{"formula": "CdVO3", "sg": "Cmcm", "xc": "r2SCAN+U", "remark": "the magnetic order is undecided", "largest atomic magnetic moment [μ_B]": 0.73, "magnetization [T]": 0.14, "ferromagnetic stabilization energy relative to the lowest competing magnetic order [meV per magnetic atom]": 0.0, "experiment": "CdVO3 (Pnma): net moment 0.2 μB/atom (roughly, at 2 K, by SQUID magnetometry, on a polycrystal)"}
{"formula": "VMnCo4Ge2", "sg": "Amm2", "xc": "r2SCAN meta-GGA", "largest atomic magnetic moment [μ_B]": 3.36, "magnetization [T]": 0.99, "ferromagnetic stabilization energy relative to the lowest competing magnetic order [meV per magnetic atom]": 98}
{"formula": "TlMnO2", "sg": "P-1", "xc": "r2SCAN+U", "largest atomic magnetic moment [μ_B]": 3.25, "magnetization [T]": 0.00, "ferromagnetic stabilization energy relative to the lowest competing magnetic order [meV per magnetic atom]": -47}
{"formula": "Pa2ReC2", "sg": "I4/mmm", "xc": "r2SCAN meta-GGA", "largest atomic magnetic moment [μ_B]": 0.19, "magnetization [T]": 0.09, "abs((N_↑ − N_↓)/(N_↑ + N_↓)) at E_F [%]": 11}
{"formula": "MgNiO2", "sg": "R-3m", "xc": "r2SCAN+U", "largest atomic magnetic moment [μ_B]": 1.68, "magnetization [T]": 0.00, "ferromagnetic stabilization energy relative to the lowest competing magnetic order [meV per magnetic atom]": -55}
{"formula": "CoNi", "sg": "Pmma", "xc": "r2SCAN meta-GGA", "largest atomic magnetic moment [μ_B]": 2.04, "magnetization [T]": 1.45, "abs((N_↑ − N_↓)/(N_↑ + N_↓)) at E_F [%]": 51, "ferromagnetic stabilization energy relative to the lowest competing magnetic order [meV per magnetic atom]": 102, "experiment": "Co0.5Ni0.5 (alloy, fcc, Fm-3m): saturation moment per atom 1.173 μB (298 K); CoNi (Fm-3m): ordered moment 1.8 μB (for Co, neutron diffraction)"}
{"formula": "Sc2Zr3N4", "sg": "P-3m1", "xc": "r2SCAN meta-GGA", "remark": "the magnetic order is undecided", "largest atomic magnetic moment [μ_B]": 0.06, "magnetization [T]": 0.04, "abs((N_↑ − N_↓)/(N_↑ + N_↓)) at E_F [%]": 30}
{"formula": "Li18ZnNi3Mn4(CO3)8F18", "sg": "P-1", "xc": "r2SCAN meta-GGA", "remark": "the magnetic order is undecided", "largest atomic magnetic moment [μ_B]": 4.23, "magnetization [T]": 0.03, "ferromagnetic stabilization energy relative to the lowest competing magnetic order [meV per magnetic atom]": -11}